Computed values

* A15 V3Si, uniaxial strain ∥ [111]: -0.8%: r²SCAN (remark: without LO-TO splitting) highest-frequency Γ mode without LO–TO splitting 356 cm^-1
* tetragonal BaInGa3 [I-4m2, #119]: PET-MAD-S 1.6 (machine-learned potential) (remark: without LO-TO splitting) highest-frequency Γ mode without LO–TO splitting 200 cm^-1
* orthorhombic In3AlAs3Sb [Pmm2, #25]: HSE (remark: without LO-TO splitting) highest-frequency Γ mode without LO–TO splitting 339 cm^-1
* tetragonal YLuV2Se8 [I-4, #82], (001) plane strained biaxially by -0.75%: r²SCAN (remark: without LO-TO splitting) highest-frequency Γ mode without LO–TO splitting 353 cm^-1
* tetragonal TaRu3Si2 [P4/mmm, #123]: GGA-PBEsol (remark: without LO-TO splitting) highest-frequency Γ mode without LO–TO splitting 419 cm^-1
* orthorhombic BrCl [Cmcm, #63], (100) plane strained biaxially by -0.5%: HSE06+D3 (remark: without LO-TO splitting) highest-frequency Γ mode without LO–TO splitting 298 cm^-1
* orthorhombic Ti2NbMoN2 [Imm2, #44]: GGA-PBEsol (remark: without LO-TO splitting) highest-frequency Γ mode without LO–TO splitting 675 cm^-1
* Si4C3Ge [I-42m]: r²SCAN (remark: without LO-TO splitting) highest-frequency Γ mode without LO–TO splitting 733 cm^-1
* hexagonal MoCo5 [P-62m, #189]: EAM (force field) (remark: without LO-TO splitting) highest-frequency Γ mode without LO–TO splitting 304 cm^-1
* monoclinic Ti2MoS5Se [Cm, #8], constrained to the W2MoS5Se lattice: rVV10 (remark: without LO-TO splitting) highest-frequency Γ mode without LO–TO splitting 390 cm^-1
* tetragonal Hf4ZrRh [P4/mmm, #123]: PET-OMat-S (machine-learned potential) (remark: without LO-TO splitting) highest-frequency Γ mode without LO–TO splitting 150 cm^-1
* Al4GaNAs4 [I-4]: GFN1-xTB (tight binding) (remark: without LO-TO splitting) highest-frequency Γ mode without LO–TO splitting 467 cm^-1
* cubic Co4FeRu3 [Im-3m, #229]: SevenNet-l3i5 (machine-learned potential) (remark: without LO-TO splitting) highest-frequency Γ mode without LO–TO splitting 260 cm^-1
* orthorhombic Ti2WGe2Si4 [C222, #21]: PET-MAD-S 1.6 (machine-learned potential) (remark: without LO-TO splitting) highest-frequency Γ mode without LO–TO splitting 387 cm^-1
* rhombohedral CaCu4P2 [R-3m, #166]: HSE (remark: without LO-TO splitting) highest-frequency Γ mode without LO–TO splitting 286 cm^-1
* tetragonal BaSrLa4Cd2O10 [I422, #97], constrained to the BaSrLa4Zn2O10 lattice: r²SCAN (remark: without LO-TO splitting) highest-frequency Γ mode without LO–TO splitting 691 cm^-1
* monoclinic C3IN [P21/m, #11]: LDA+SOC (remark: without LO-TO splitting) highest-frequency Γ mode without LO–TO splitting 2258 cm^-1
* SnSi11 [P3m1]: GGA-PBEsol (remark: without LO-TO splitting) highest-frequency Γ mode without LO–TO splitting 490 cm^-1
* orthorhombic CoSi [Pnma, #62]: GFN1-xTB (tight binding) (remark: doubtful: it relaxed to a cell whose proportions differ from the given one's by over 8%; without LO-TO splitting) highest-frequency Γ mode without LO–TO splitting 409 cm^-1 [experimental value: CoSi (B20 cubic, P213): highest zone-centre phonon = 423.4 cm⁻¹ (single crystal, 40 K, inelastic neutron scattering)]
* monoclinic Rb2TlInO4 [P2/m, #10], (010) plane strained biaxially by -1%: r²SCAN+D3(BJ)-ATM (remark: without LO-TO splitting) highest-frequency Γ mode without LO–TO splitting 475 cm^-1
* triclinic H2AlI5 [P1, #1]: PET-OMat-S+D3(BJ) (machine-learned potential) (remark: without LO-TO splitting) highest-frequency Γ mode without LO–TO splitting 1904 cm^-1
* Sr2PdSn3 [Cm]: MACE-MPA-0 (machine-learned potential) (remark: without LO-TO splitting) highest-frequency Γ mode without LO–TO splitting 141 cm^-1
* MgZnGeS4 [I-4], +2.4% uniaxial strain along [110]: r²SCAN (remark: without LO-TO splitting) highest-frequency Γ mode without LO–TO splitting 383 cm^-1
* tetragonal NiPtAl2 [P4/mmm, #123], +1.6% strain along the [001] axis, no transverse cell relaxation: rVV10 (remark: without LO-TO splitting) highest-frequency Γ mode without LO–TO splitting 313 cm^-1